Within HSE06+D3, In<sub>4</sub>Ga<sub>2</sub>Se<sub>5</sub>S (P3m1) is found to have a volume per atom of 27.7 Å^3/atom.

Within MACE-MPA-0+D3(BJ) (machine-learned potential), Pb3Ti2O5F4 (I4/mmm) is found to have a volume per atom of 13.1 Å^3/atom.

zinc blende cuprous chloride was studied in r²SCAN, where its volume per atom equals 19.2 Å^3/atom. As measured, it has a volume of 19.90 Å³/atom (diffraction).

Within PET-OMat-S (machine-learned potential), Mg<sub>3</sub>Al<sub>2</sub>P<sub>4</sub> (C2/c) is found to have a volume per atom of 20.3 Å^3/atom.

Within GGA-PBEsol, Ti<sub>3</sub>VCo<sub>4</sub> (P4/mmm) is found to have a volume per atom of 12.4 Å^3/atom.

HfZrMo<sub>4</sub>O<sub>16</sub> (C2) (pressure: 5 GPa) was studied in GGA-PBEsol, where its volume per atom equals 12.2 Å^3/atom.

Within r²SCAN, IrIn<sub>2</sub>BiO<sub>8</sub> (Cmmm) is found to have a volume per atom of 12.8 Å^3/atom.

Ti<sub>4</sub>VN<sub>4</sub> (I4/m) was studied in HSE, where its volume per atom equals 10.0 Å^3/atom.

Within SevenNet-0 (machine-learned potential), YInAl<sub>2</sub>O<sub>6</sub> (Cm) is found to have a volume per atom of 11.7 Å^3/atom.

Hf<sub>4</sub>TiMo (Amm2) (pressure: 8 GPa) was studied in HSE12s, where its volume per atom equals 19.5 Å^3/atom.

Hf<sub>4</sub>TlGaN<sub>2</sub> (P-6m2) was studied in r²SCAN, where its volume per atom equals 16.1 Å^3/atom.

Within GGA-PBEsol, Cu<sub>3</sub>AuAg<sub>2</sub>Zn<sub>8</sub> (Pm) (pressure: 5 GPa) (remark: doubtful: the cells may differ in a second way, such as a distortion that only some of them made, so their differences needn't come from the stated change) is found to have a volume per atom of 13.4 Å^3/atom.

Li<sub>2</sub>MnCl<sub>4</sub> (I-42m) (+0.8% equibiaxial strain in (001)) was studied in MACE-MPA-0 (machine-learned potential), where its volume per atom equals 25.9 Å^3/atom.

Within GGA-PBEsol, CoAu<sub>3</sub>Al<sub>4</sub> (P-3m1) is found to have a volume per atom of 16.9 Å^3/atom.

Co<sub>2</sub>PtAl<sub>4</sub> (R3m) (ordered R3m structure with 50% unlike-atom pairs) was studied in r²SCAN, where its volume per atom equals 13.6 Å^3/atom.

Sc<sub>3</sub>Pd<sub>2</sub>Ag (P4/mmm) was studied in MACE-MPA-0 (machine-learned potential), where its volume per atom equals 18.9 Å^3/atom.